- Li4 S3 Te1 in P1, triclinic: r²SCAN+D3(BJ)-ATM conduction-band effective mass 0.39 mₑ
- Li1 O4 Sc1 Zn2 in I-42m, tetragonal: AM05 orientationally averaged effective hole mass (harmonic average) 2.772 mₑ
- full-Heusler MnCo2Ge: LDA D(E) averaged from about 0.2 eV below to about 0.2 eV above EF 0.352 states/eV per atom, average electron speed at the Fermi level 4.692 10⁵ m/s, spin polarization near the Fermi level 81.02 %, maximum site-projected spin moment 2.895 μ_B; vs observed: ordered moment 3.25 μB (for Mn, XMCD)
- Ca3MgO4 in Cmmm: DD-r²SCANH calculated bandgap energy 7.07 eV
- Ba1 Ni4 Si4 Sr3 in I4mm, tetragonal: HSE06 D(E) averaged from about 0.4 eV below to about 0.4 eV above EF 0.515 states/eV per atom
- PbWF6 in Fm-3m: r²SCAN (remark: doubtful: the average over energy may be far from the value at the Fermi level itself, and can even change the other way) D(E) averaged from about 0.2 eV below to about 0.2 eV above EF 1.981 states/eV per atom
- Cd1 Mg5 O6 in Amm2, orthorhombic: BLYP+D3(BJ) calculated bandgap energy 1.72 eV
- C3 Ge2 Zr1 in Imm2, orthorhombic: LDA (remark: doubtful: it includes the strain energy of another functional's geometry) enthalpy of formation 0.38 eV/atom
- C1 Ti2 in P-3m1, trigonal: HISS average volume per atom 13.0 Å³/atom
- Al1 Nb6 Sb1 in Pm-3, cubic: PBEsol enthalpy of formation -0.25 eV/atom
- Al1 Au1 Ca1 Si2 in I-4m2, tetragonal: r²SCAN D(E) averaged from about 0.2 eV below to about 0.2 eV above EF 0.199 states/eV per atom
- Ag1 Ti2 in I4/mmm, tetragonal, +2% strain applied along the [100] axis: EAM (force field) total energy per atom referenced to zero strain 1.933 meV per atom, uniaxial tensile stress (negative in compression) 1.539 GPa
- As2 Ba2 Sr1 in P-3m1, trigonal: r²SCAN orientationally averaged effective hole mass (harmonic average) 0.422 mₑ
- Ga2GeSe in I-42d, at 2 GPa: r²SCAN (remark: without LO-TO splitting) top zone-centre optical mode 306 1/cm
- Ta2Ni in P4/nmm: HISS+SOC calculated bandgap energy 0.00 eV; vs observed: Ta2Ni (C16, I4/mcm): band gap 0 eV (a metal, no gap)
- O1 Zr3 in R-3c, rhombohedral: MS0 enthalpy of formation -1.48 eV/atom
- Sc4Sb2AsTe in Cmmm, on the lattice of Sc4Bi2AsTe: PBEsol D(E) averaged from about 0.2 eV below to about 0.2 eV above EF 0.365 states/eV per atom
- Li1 Na1 Nb2 S6 in Pmm2, orthorhombic: vdW-DF3-opt2 calculated bandgap energy 0.29 eV
- Mg1 Nb2 Rh3 in P4/mmm, tetragonal: PBEsol product of resistivity and electron mean free path in the ab plane 6.801 10⁻¹⁶ Ω m², ρ × λ parallel to the c axis 10.88 10⁻¹⁶ Ω m², Poisson's ratio (Voigt–Reuss–Hill average) 0.328, polycrystalline longitudinal sound velocity 5.359 km/s, polycrystalline transverse sound velocity 2.714 km/s, Debye temperature ΘD from the average sound velocity 365.8 K
- Ag2 At6 Au1 Li3 in P31m, trigonal: HSE06 enthalpy of formation -0.93 eV/atom
- Cu1 In1 Y1 in P-62m, hexagonal: TM D(E) averaged from about 0.4 eV below to about 0.4 eV above EF 0.513 states/eV per atom
- Pd3 Rb2 Se4 in Fmmm, orthorhombic: rMS-RPBEl (remark: doubtful) conduction-band effective mass 0.87 mₑ
- CdZn7Se2Te6 in Pmm2, +1.6% biaxial strain in the (010) plane: r²SCAN total energy per atom referenced to zero strain 4.256 meV per atom, average in-plane stress (tensile positive) 1.514 GPa
- Cu1 W5 in P4/mmm, tetragonal: r²SCAN enthalpy of formation 0.22 eV/atom